First-principles data

* Ba2SbBr (R-3m): DFT (PBEsol) harmonic mean of the directional hole effective masses 0.539 m_0, Voigt–Reuss–Hill shear modulus 13.06 GPa, E_VRH 32.92 GPa, elastic stiffness constant C11 45.87 GPa, elastic stiffness constant C12 16.02 GPa
* YCuS2 (P-421m): r2SCAN+D3(BJ) cell volume per atom 20.2 Å³ per atom; vs experiment: YCuS2 (Pnma): volume = 21.06 Å³/atom (diffraction)
* MgScCu2 (Fm-3m): hybrid DFT (HSE06) cell volume per atom 16.5 Å³ per atom
* BaSrF2 (R-3m): PET-MAD-S 1.6 (machine-learned potential) elastic stiffness constant C44 18.14 GPa, Poisson's ratio ν_H in the Hill approximation 0.267, isotropic aggregate V_P 4.008 km/s, transverse wave speed c_T in a polycrystalline solid 2.260 km/s, Debye temperature derived from elastic moduli 245.3 K
* MgCd2S2Te (P3m1): SevenNet-l3i5 (machine-learned potential) elastic stiffness constant C44 14.07 GPa, Poisson's ratio ν_H in the Hill approximation 0.346, isotropic aggregate V_P 3.884 km/s, transverse wave speed c_T in a polycrystalline solid 1.885 km/s, Debye temperature derived from elastic moduli 206.8 K
* TaAuAl (P4/nmm): DFT (PBEsol) elastic stiffness constant C33 238.4 GPa, elastic stiffness constant C44 54.20 GPa, free-carrier plasma energy averaged over all directions 4.598 eV, ħω_p,ab 5.175 eV, intraband plasma frequency ω_p (E ∥ c) 3.142 eV, ⟨ρλ⟩ (orientational average) 13.09 10⁻¹⁶ Ω m²
* ordered K0.5Rb1.5LiBi (Pm): MACE-MPA-0 (machine-learned potential) enthalpy of formation -0.39 eV per atom
* TiMoCN (P31m): DFT (r2SCAN) ab-plane electron-phonon resistivity at room temperature 127.6 μΩ·cm, phonon-limited resistivity along the c axis at room temperature 76.22 μΩ·cm, λ_e-ph 0.940, average distance an electron travels between collisions at room temperature 1.898 nm
* ordered Sr0.5Ca0.5LiSn (P-3m1): DFT (r2SCAN) enthalpy of formation -0.60 eV per atom
* Cl (P21/c), at 4.5 GPa: QSGW theoretical lowest direct bandgap 5.254 eV
* BeCd2Zn2S5 (Imm2): DFT (r2SCAN) static dielectric constant 9.0
* ordered Y2In0.5Al0.5 (P-6m2): HSE12 (remark: without LO-TO splitting) highest-frequency Γ mode without LO–TO splitting 234 1/cm
* HfTa2Mo3C6 (P4/mmm): DFT (PBEsol) theoretical band gap 0.00 eV
* Ga3AlSb3As (Cm): DFT (r2SCAN) average electron effective mass 0.13 m_0
* TaNb2Si2 (P4/mbm): DFT (r2SCAN) mean density of states in a window of roughly ±0.4 eV centred on E_F 0.505 states/eV per atom, highest zone-center phonon frequency of the computed cell 477.6 1/cm
* ZrSnPtTe6 (Cm): PET-OMat-S (machine-learned potential) (remark: doubtful: it includes the strain energy of another functional's geometry) enthalpy of formation -0.43 eV per atom
* ordered Hg0.25Cd0.75Se0.25Te0.75 (P3m1): DFT (PBEsol) min. optical phonon freq. at Γ (imag. as negative) 20.11 1/cm
* PbMg3TeSSe2 (Cm): DD-r2SCANH+SOC theoretical band gap 2.74 eV
* BeZn3S4 (P-43m): DFT (r2SCAN) harmonic mean of the directional hole effective masses 0.479 m_0
* CdZnGeS4 (I-4): hybrid DFT (HSE06) theoretical lowest direct bandgap 3.103 eV, harmonic mean of the directional hole effective masses 0.502 m_0
* AuCoO2 (R-3m): DFT (PBEsol) bulk modulus B 217 GPa
* NaNiO2 (sodium nickel oxide) (P21/c), +1.5% shear strain between [100] and [010]: DFT (r2SCAN) (remark: without LO-TO splitting) highest-frequency Γ mode without LO–TO splitting 585 1/cm
* Ti2AgAl3 (P3m1): DFT (PBEsol) resistivity–mean free path product in the basal plane 10.62 10⁻¹⁶ Ω m², ρλ figure of merit for c-axis transport 16.94 10⁻¹⁶ Ω m², Poisson's ratio ν_H in the Hill approximation 0.343, isotropic aggregate V_P 5.660 km/s, transverse wave speed c_T in a polycrystalline solid 2.766 km/s, Debye temperature derived from elastic moduli 363.9 K
* WIn2BiO8 (Cmmm): vdW-DF-C09 cell volume per atom 13.3 Å³ per atom
* TiVMoTe6 (Cm): BEEF-vdW cell volume per atom 27.3 Å³ per atom
* Cu2AgC3N3S3 (Cm): PET-OMAD-S (machine-learned potential) Voigt–Reuss–Hill shear modulus 12.07 GPa, E_VRH 33.22 GPa, highest zone-center phonon frequency of the computed cell 2179 1/cm, formation energy referenced to the R3m phases of CuCNS and AgCNS 2.000 meV/atom, Poisson's ratio ν_H in the Hill approximation 0.377, isotropic aggregate V_P 4.414 km/s
* ThCr2Si2-type SmIr2Si2: DFT (PBEsol) enthalpy of formation -1.04 eV per atom
* CuAlSnSe4 (I-4), -1% biaxial strain in the (001) plane: hybrid DFT (HSE06) min. optical phonon freq. at Γ (imag. as negative) 65.33 1/cm
* Sn2Pb2S3Se (Cm): HLE17 (remark: doubtful) average electron effective mass 0.19 m_0
* ordered AlTe0.5S0.5 (C2/m): rVV10 enthalpy of formation -0.66 eV per atom
* InAlB2SbP3 (Pmm2): BLYP mean density of states in a window of roughly ±0.4 eV centred on E_F 0.167 states/eV per atom
* LaSeF (P4/nmm), on the lattice of YSeF: DFT (r2SCAN) mean NN distance 2.625 Å, mean bond length between the La site and its 4 nearest neighbours 2.482 Å